Task: estimate the GGA-PBEsol result for rhombohedral Ti$_{2}$SrBaO$_{6}$ (R3m).
Answer: calculated min. direct gap 2.130 eV
Experiment gives Ti2SrBaO6 (alloy, Pm-3m) a smallest direct gap of 3.96 eV (film, optical transmittance).